DFT results

formula  space group  case  measured  theory  volume [Å³/atom]
In₅As₃S₃  Pmm2  +1.2% biaxial strain in the (010) plane  -  PBEsol  29
C15 PuNi2  Fd-3m  -  volume = 15.29 Å³/atom (diffraction)  MACE-MPA-0 (machine-learned potential)  15
LiLu₂OsO₆  P2₁/c  -  -  PBEsol  11
CaAl2  R-3m  -  CaAl2 (Fd-3m): volume = 21.49 Å³/atom (diffraction)  PBEsol  23
Sc5Bi4Se  I4/m  -  -  r2SCAN  26
CdSiAsP  I2₁2₁2₁  -  -  BEEF-vdW  23
Co₁₀NiPtAl₄  Imm2  -4.5% uniaxial strain along [100]  -  EAM (force field)  12
ordered AlP₀.₅As₀.₅  R3̄m  -  -  optB88-vdW  23
TiAg6Al5  Cmmm  +1% biaxial strain in the (001) plane  -  PBEsol  16
AgTeS₂  Pmn2₁  -  -  r2SCAN  25
InAl₅P₃Sb₃  P3m1  -1.6% biaxial strain in the (0001) plane  -  PBEsol  25
Ag₂MnSnS₄  I4̄  -  -  HSE06  24